{"formula": "W2TiSi2C5", "sg": "R3m", "xc": "PBEsol", "density of states within about 0.4 eV of the Fermi energy [states/eV per atom]": 0.399}
{"formula": "Ga3N2P", "sg": "R3", "case": "In substituting for Ga (In_Ga) (next to 3 N and 1 P), sublattice concentration 1/24", "xc": "r2SCAN", "calculated largest gap near EF [eV]": 0.545, "calculated energy separation between the highest filled and lowest empty states [eV]": 0.545}
{"formula": "FFrO2Se", "sg": "P2_1/m", "xc": "BEEF-vdW", "remark": "doubtful", "electron band mass [m0]": 1.68}
{"formula": "ordered In0.6Ga0.4As", "sg": "C2", "case": "(100) face, film thickness 14.0 Å", "xc": "PBEsol", "calculated band gap [eV]": 0.86}
{"formula": "CGe7Si4Sn4", "sg": "Cm", "case": "Ga substituting for Sn (Ga_Sn) (site 3 of 4), 25% Ga-doped", "xc": "r2SCAN", "a-axis length [Å]": 27.36, "b-axis length [Å]": 3.880, "lattice parameter c [Å]": 6.955, "mean shortest interatomic distance from the doping site [Å]": 2.071, "ΔV_atom/V_atom [%]": -3.305}
{"formula": "AsS2Sb2", "sg": "C2/m", "case": "Co substituting for As (Co_As), sublattice concentration 1/6", "xc": "r2SCAN+rVV10", "calculated largest gap near EF [eV]": 0.283, "calculated energy separation between the highest filled and lowest empty states [eV]": 0.283}
{"formula": "hafnium nickel silicide Hf3Ni4Si4", "sg": "Immm", "case": "Zr substituting for Hf (Zr_Hf) (6-fold site), sublattice concentration 1/9", "xc": "r2SCAN", "density of states within about 0.4 eV of the Fermi energy [states/eV per atom]": 0.346}
{"formula": "InPoRb", "sg": "Cmcm", "xc": "HSE06", "calculated band gap [eV]": 0.00}
{"formula": "intermetallic Cu10Hg4AlGa", "sg": "Cmmm", "xc": "PET-OMAD-S (machine-learned potential)", "atomic volume [Å3/atom]": 13.9}
{"formula": "Sr2CuSi2O7", "sg": "P-421m", "xc": "PBEsol", "bulk modulus B [GPa]": 93}
{"formula": "ordered Sn0.4Ge0.6", "sg": "Cm", "case": "neutral Sn-on-Ge antisite (Sn_Ge) (site 2 of 6), in the tin-rich limit, using a cell of 30 atoms", "xc": "PBEsol", "formation enthalpy [eV]": 0.23}
{"formula": "Ge3Mg5O12Zn", "sg": "P1", "xc": "HSE06", "remark": "doubtful: it includes the strain energy of another functional's geometry", "energy of mixing ΔE_mix (reference states: Zn2GeO4 and Mg2GeO4, both in space group R-3) [meV per atom]": -1.301}
{"formula": "strontium chromium niobium oxide Sr2CrNbO6", "sg": "C2/m", "case": "S substituting for O (S_O) (5-fold site), sublattice concentration 1/18", "xc": "PBEsol+DMFT", "remark": "not the ground state", "maximum PM-phase persistent d-shell moment [Bohr magnetons]": 2.905, "maximum instantaneous local moment of a d shell [Bohr magnetons]": 3.056}
{"formula": "BiCHf2", "sg": "P6_3/mmc", "xc": "PBEsol", "atomic volume [Å3/atom]": 17.7}
{"formula": "strontium lanthanum cobalt hydride SrLaCoH6", "sg": "F-43m", "case": "(110) face, film thickness 5.1 Å", "xc": "HISS", "remark": "doubtful", "calculated band gap [eV]": 0.70}
{"formula": "intermetallic ScPtAg", "sg": "P4/nmm", "case": "neutral Ag vacancy (V_Ag), 24-atom supercell, elemental reference states", "xc": "r2SCAN", "formation enthalpy [eV]": 1.15}
{"formula": "intermetallic Ir3Zn", "sg": "Imm2", "xc": "PBEsol", "a-axis length [Å]": 2.718, "b-axis length [Å]": 8.688, "lattice parameter c [Å]": 4.698, "theoretical density [g/cm3]": 19.22, "mean nearest-neighbour distance [Å]": 2.632, "minimum atomic pair distance r_min [Å]": 2.623}
{"formula": "low-cristobalite AlPO4", "sg": "C2221", "case": "Si substituting for Al, 1 in 4", "xc": "MACE-MPA-0+D3(BJ) (machine-learned potential)", "substitution energy E_sub [eV]": 1.65}
{"formula": "strontium plutonium oxide SrPuO4", "sg": "R-3m", "case": "(11-20) face, film thickness 5.8 Å", "xc": "HSE06", "net spin moment [μB per atom]": 0.33}
{"formula": "barium ruthenium nitride Ba2RuN2", "sg": "I4/mmm", "case": "neutral Ru interstitial (Ru_i), 25 atoms per supercell", "xc": "r2SCAN0", "remark": "doubtful: the moment doesn't fit the electron count, so bands are partly filled on this k-mesh", "calculated energy separation between the highest filled and lowest empty states [eV]": 0.000, "total spin magnetic moment of the cell [Bohr magnetons]": 3.5, "maximum spin magnetic moment on a single atom [Bohr magnetons]": 0.839}
{"formula": "magnesium lanthanum aluminum sulfide MgLa3AlS7", "sg": "P6_3", "case": "Se substituting for S (Se_S) (site 3 of 3), sublattice concentration 1/14", "xc": "optB88-vdW", "calculated largest gap near EF [eV]": 2.365, "calculated energy separation between the highest filled and lowest empty states [eV]": 2.365}
{"formula": "CaCu2O4Sb2Se2", "sg": "I4/mmm", "case": "neutral Se interstitial (Se_i), 44-atom supercell, elemental reference states", "xc": "MACE-MPA-0 (machine-learned potential)", "remark": "doubtful: it includes the strain energy of another functional's geometry", "formation enthalpy [eV]": 1.69}
{"formula": "intermetallic MnFe2Ni3", "sg": "Amm2", "case": "(010) face, film thickness 5.2 Å", "xc": "HISS", "density of states within about 0.2 eV of the Fermi energy [states/eV per atom]": 0.287, "maximum spin magnetic moment on a single atom [Bohr magnetons]": 4.292}
{"formula": "titanium tantalum aluminum carbide TiTaAl2C4", "sg": "C2/m", "xc": "PET-OMat-S (machine-learned potential)", "formation energy from the elements [eV atom⁻¹]": -0.14}
{"formula": "intermetallic Sc4RhPt2Pd", "sg": "R-3m", "case": "neutral Sc-on-Pd antisite (Sc_Pd), 32 atoms per supercell", "xc": "PBEsol", "density of states within about 0.4 eV of the Fermi energy [states/eV per atom]": 0.768}
{"formula": "indium gallium antimonide InGa6Sb7", "sg": "P1", "case": "neutral Sb vacancy (V_Sb) (site 2 of 7), 28-atom supercell, elemental reference states", "xc": "AM05", "remark": "doubtful: it includes the strain energy of another functional's geometry", "formation enthalpy [eV]": 2.23}
{"formula": "intermetallic TaVW4", "sg": "P4/mmm", "xc": "PBEsol", "atomic volume [Å3/atom]": 15.5}
{"formula": "nickel gallium oxide NiGaO3", "case": "(001) thin film, thickness ≈ 9 Å, indexed as {0001} in the underlying hexagonal cell, Sc substituted for the outermost Ga", "xc": "PBEsol", "EA [eV]": 5.87}
{"formula": "Cu3Au-type Ir3Nb", "xc": "PBEsol", "density of states within about 0.4 eV of the Fermi energy [states/eV per atom]": 0.424}
{"formula": "galena (PbS)", "sg": "Fm-3m", "xc": "LDA", "atomic volume [Å3/atom]": 25.4, "experiment": "volume 26.06 Å³/atom (250 K, diffraction)"}
{"formula": "Hf5In2", "sg": "C2/m", "case": "(100) surface, 12.6 Å film", "xc": "r2SCAN", "density of states within about 0.2 eV of the Fermi energy [states/eV per atom]": 0.968}
{"formula": "chalcopyrite AlCuTe2", "case": "Li substituting for Cu (Li_Cu), sublattice concentration 1/8", "xc": "SOGGA", "calculated largest gap near EF [eV]": 1.272, "calculated energy separation between the highest filled and lowest empty states [eV]": 1.272, "experiment": "undoped AlCuTe2 (I-42d): band gap 2.06 eV"}